Simulation summary

optB88-vdW gives Mn2Pt6Ni [Fmmm] (remark: not the ground state) a magnetic moment of 0.9 μ_B/atom. GGA-PBEsol gives the (110) face of GaNiFe2 inverse Heusler alloy (6.0 Å thick film) a magnetic moment of 1.3 μ_B/atom. GGA-PBEsol predicts that the (010) face of CoY2Si2 [C2/m] (4.1 Å thick film) has a magnetic moment of 0.1 μ_B/atom. r2SCAN+rVV10 predicts that CoCaO2 [Cmmm] has a magnetic moment of 0.8 μ_B/atom. DFT-LDA gives MnMgSe2 [P-4m2] a magnetic moment of 1.2 μ_B/atom. GGA-PBEsol predicts that the (100) face of FeIrCaGe2 [I-4m2] (4.1 Å thick film) has a magnetic moment of 0.5 μ_B/atom. r2SCAN meta-GGA gives the (110) face of AlIrMnNb [F-43m] (4.3 Å thick film) a magnetic moment of 1.0 μ_B/atom. PBEsol+SOC predicts that the (110) surface of inverse Heusler Mn2CoGa [F-43m] (4.0 Å film) has a magnetic moment of 2.1 μ_B/atom. HSEsol predicts that AlCuDy [P-62m] has a magnetic moment of 1.8 μ_B/atom. Experiment gives it a saturation moment per atom of 2.89 μB (Fe2P type, printed per rare-earth atom). BEEF-vdW predicts that the (11-20) face of NiCo [P-6m2] (7.4 Å thick film) has a magnetic moment of 1.2 μ_B/atom. r2SCAN meta-GGA gives GaZn3Ir2Fe4Ru2Ti4 [Fmm2] (remark: doubtful) a magnetic moment of 0.3 μ_B/atom. optB86b-vdW gives the (001) face of MnScGe [P4/nmm] (13.4 Å thick film) a magnetic moment of 0.7 μ_B/atom. HSE06 hybrid DFT predicts that the (100) surface of Rb2VCl3F [Immm] (4.2 Å film) (remark: not the ground state) has a magnetic moment of 0.4 μ_B/atom. GGA-PBEsol gives Al4Co6WTi [Pmmm] a magnetic moment of 0.3 μ_B/atom. HSEsol predicts that the (010) surface of In2MnNiO6 [P21/c] (8.0 Å film) has a magnetic moment of 0.5 μ_B/atom. GGA-PBEsol gives the (001) face of RhU2C2 [I4/mmm] (6.2 Å thick film) a magnetic moment of 0.4 μ_B/atom. HSE06 hybrid DFT predicts that the (001) face of Co7Nb2 [C2/m] (11.7 Å thick film) (remark: doubtful: the cells may be in different spin or electronic states, so their differences needn't come from the stated change) has a magnetic moment of 1.2 μ_B/atom. GGA-PBEsol gives Ni2PtCo3FeMn [P2/m] (remark: doubtful: it relaxed to a cell whose proportions differ from the given one's by over 8%) a magnetic moment of 1.5 μ_B/atom. HSE06 hybrid DFT predicts that the (311) face of L12 Ni3Pt (5.4 Å thick film) has a magnetic moment of 0.9 μ_B/atom. GGA-PBEsol predicts that the (110) face of Al3Ni2V [P4/mmm] (5.9 Å thick film) (remark: doubtful) has a magnetic moment of 0.2 μ_B/atom. r2SCAN meta-GGA predicts that Ni3Co2V [Cm] (remark: doubtful) has a magnetic moment of 0.5 μ_B/atom. HISS predicts that Ag3Cu3Ti4 [Amm2] (remark: not the ground state) has a magnetic moment of 0.5 μ_B/atom. r2SCAN meta-GGA predicts that the (110) surface of NbVFe2 [P4/mmm] (5.9 Å film) (remark: doubtful) has a magnetic moment of 0.5 μ_B/atom. DFT-LDA predicts that AlGaInCoIr2Ti3 [Pm] has a magnetic moment of 0.0 μ_B/atom. GGA-PBEsol gives the (11-20) surface of V2O3 [R-3] (9.5 Å film) a magnetic moment of 0.3 μ_B/atom. r2SCAN+D3(BJ)+SOC predicts that a sheet of VTe2 [R3m] (1 layer) has a magnetic moment of 0.3 μ_B/atom. GGA-PBEsol gives Zn2EuGe2 [I4/mmm] a magnetic moment of 1.4 μ_B/atom. In experiments on it, the saturation moment per atom is 1.32 μB (powder, in a saturating field, 2 K, magnetization at 5.5 T). HSE06 hybrid DFT gives the (0001) surface of Li2NiO2 [P-3m1] (9.9 Å film) a magnetic moment of 0.4 μ_B/atom. r2SCAN meta-GGA gives a 2D sheet of CoS2O6F2 (cobalt(II) fluorosulfate) [P-3] (2 ML) a magnetic moment of 0.3 μ_B/atom. HSE12s predicts that V7TiO16 [P1] has a magnetic moment of 0.3 μ_B/atom. r2SCAN meta-GGA gives the (0001) face of NiPt3Co2 [P-3m1] (12.9 Å thick film) a magnetic moment of 1.0 μ_B/atom. HISS predicts that a (001) film of AgFeO2 (about 10 Å thick (on the ordered crystal's own axes), with Cu for the outermost Ag) has a magnetic moment of 1.0 μ_B/atom.